Benchmark for Gd3Zn11 (Immm)

Volume: calculated: r2SCAN 17.7 Å³/atom; PBE 18.3 Å³/atom | lab: 18.25 Å³/atom (diffraction)